First-principles data

wurtzite InSb, (101̄0) surface, t_film = 8.1 Å / PBE / theoretical Eg: 0.7 eV [measured: bulk InSb (zincblende, F-43m): band gap 0.18 eV (298 K)]
CoFe (Cmmm) / EAM (force field) / atomic volume: 11 Å³ per atom [measured: CoFe (Pm-3m): volume 11.66 Å³/atom (diffraction)]
NbMoSe₄ (Cm) / PBE+D3(BJ) / density of electronic states g(E) within roughly 0.2 eV on either side of the Fermi level: 0.554 states/eV per atom
tetragonal ZrO₂ / HSE06 / theoretical lowest direct band-gap energy E_dir: 5.796 eV [measured: ZrO2 (tetragonal, P42/nmc): smallest direct gap 5.87 eV (film, nanostructure, 5 nm layers in Al2O3 nanolaminate, Al2O3 absorption subtracted, optical transmission and reflection)]
Zr₄S₄TeSe₃, two-dimensional crystal / PBE / EA: 5.1 eV
hcp Co / PBE (remark: doubtful) / Fermi-surface average of vF: 3.467 10⁵ m/s
ScGe2SbTe5 (P3m1) / rVV10 / theoretical Eg: 0.4 eV
ordered Sc₀.₅In₀.₅N (Cmmm), (010) surface, t_film = 11.5 Å / PBE / surface energy γ: 0.9 J/m2
TaIrCo₂ (P4/mmm) / PBEsol / unit-cell parameter a: 3.720 Å / c-axis length: 3.667 Å
Ba₂CaWO₆ (I4/m) / r2SCAN / unit-cell parameter a: 5.928 Å / c-axis length: 8.440 Å [measured: a = 5.937, c = 8.402 Å (diffraction)]
MnBi (P6₃/mmc), (112̄0) surface, t_film = 4.2 Å / PET-OMat-S (machine-learned potential) / surface energy γ: 0.6 J/m2
CuPt-ordered In₀.₅Ga₀.₅Sb, (112̄0) surface, t_film = 9.1 Å / AM05 / EA: 3.7 eV
cubic ZrN, (110) surface, t_film = 4.8 Å / PBE / density of electronic states g(E) within roughly 0.2 eV on either side of the Fermi level: 0.597 states/eV per atom
LuTiSi (P4/nmm), neutral titanium vacancy, periodic cell with 24 atoms / r2SCAN / density of electronic states g(E) within roughly 0.4 eV on either side of the Fermi level: 0.932 states/eV per atom
ordered ZnS₀.₆Se₀.₄ (R3m) / PET-MAD-S 1.6 (machine-learned potential) / E_form: -0.9 eV/atom
tetragonal LiH₂N / r2SCAN / unit-cell parameter a: 4.912 Å / c-axis length: 10.22 Å [measured: a = 5.034, c = 10.256 Å (tetragonal)]